We ran r²SCAN on BaSrB4C4 (space group I422) and found that its mean atomic volume is 12.7 Å^3/atom.

When Ba4Zn2Fe2O9 (space group C2) is calculated with r²SCAN, the mean atomic volume is 15.6 Å^3/atom.

When hexagonal V₄InGeC₂ (space group P-6m2) is calculated with r²SCAN, the mean atomic volume is 12.5 Å^3/atom.

When Bi2ScGaO6 (space group R3) is calculated with r²SCAN+rVV10, the mean atomic volume is 12.7 Å^3/atom.

When trigonal ZrV₃S₈ (space group P-3m1) is calculated with LDA, the mean atomic volume is 16.5 Å^3/atom.

We ran GGA-PBEsol on Na2AgAuS2 (space group Ibam) and found that its mean atomic volume is 23.6 Å^3/atom.

When orthorhombic YbMgSn (space group Pnma) is calculated with r²SCAN, the mean atomic volume is 26.0 Å^3/atom.

We ran r²SCAN+rVV10 on monoclinic nickel phosphorus triselenide (space group C2/m) and found that its mean atomic volume is 21.5 Å^3/atom.

When orthorhombic calcium heptafluorotantalate (space group Pmmn) is calculated with HSE, the mean atomic volume is 15.4 Å^3/atom.

We ran r²SCAN+U on cubic KNiFeF₆ (space group F-43m) and found that its mean atomic volume is 13.6 Å^3/atom.

When rhombohedral Tl₂Lu₂SnS₅ (space group R3m) is calculated with r²SCAN+rVV10, the mean atomic volume is 24.8 Å^3/atom.

We ran HSE on tetragonal Y₂NbSiN₅ (space group P4/nmm) and found that its mean atomic volume is 13.1 Å^3/atom.

We ran r²SCAN on cubic MnRu₂Te (space group Fm-3m) and found that its mean atomic volume is 15.2 Å^3/atom.

When cubic Hf₂MnFe₄Pt (space group Fd-3m) is calculated with r²SCAN, the mean atomic volume is 14.8 Å^3/atom.

When tetragonal KNaGeF₆ (space group P4/nmm) is calculated with r²SCAN, the mean atomic volume is 15.2 Å^3/atom.

When orthorhombic Ba₂YInSe₅ (space group Cmc2₁) is calculated with r²SCAN, the mean atomic volume is 30.4 Å^3/atom. When it is measured, the volume is 29.37 Å³/atom (153 K, diffraction).

We ran r²SCAN+U on trigonal RbMgVCl₆ (space group P312) and found that its mean atomic volume is 28.8 Å^3/atom.

We ran r²SCAN on U3Pt2AuGa3 (space group P-62m) and found that its mean atomic volume is 20.3 Å^3/atom.

When monoclinic Ca(OH)₂·H₂O (space group Cm) is calculated with r²SCAN+rVV10, the mean atomic volume is 9.1 Å^3/atom.

We ran r²SCAN+D3 on CaZrS3 (space group R3c) and found that its mean atomic volume is 23.2 Å^3/atom.

When orthorhombic Pr₂BeSi₂B₃ (space group Cmmm) is calculated with GGA-PBE, the mean atomic volume is 15.5 Å^3/atom.

When monoclinic CoFe₂O₂F₄ (space group P2₁) is calculated with r²SCAN+U, the mean atomic volume is 11.3 Å^3/atom.

When GaOCl (space group Pnnm) is calculated with rev-vdW-DF2, the mean atomic volume is 18.8 Å^3/atom.

When orthorhombic Sc₆NiSi₃ (space group Amm2) is calculated with r²SCAN, the mean atomic volume is 19.1 Å^3/atom.

We ran r²SCAN on Gd2Rh6B (space group Fm-3m) and found that its mean atomic volume is 15.3 Å^3/atom.

When rhombohedral Li₃CaMnN₃ (space group R-3) is calculated with r²SCAN+rVV10, the mean atomic volume is 10.7 Å^3/atom.

We ran r²SCAN+rVV10 on RbLuSe2 (space group R-3m) and found that its mean atomic volume is 29.1 Å^3/atom. When it is measured, the volume is 29.06 Å³/atom (153 K, diffraction).

We ran r²SCAN+rVV10 on orthorhombic AgPd₂Br₅ (space group Fdd2) (no spin) and found that its mean atomic volume is 26.8 Å^3/atom.

When tetragonal Sr₃MnRuO₇ (space group I4mm) is calculated with r²SCAN, the mean atomic volume is 12.7 Å^3/atom.

When tetragonal Y₂CuO₄ (space group I4/mmm) is calculated with r²SCAN, the mean atomic volume is 12.3 Å^3/atom.

We ran HSEsol on monoclinic K₂Nb₃Cl₉ (space group C2/m) and found that its mean atomic volume is 25.7 Å^3/atom.

When cubic Cs₃La₃Sb₄ (space group I-43d) is calculated with r²SCAN+rVV10, the mean atomic volume is 41.8 Å^3/atom.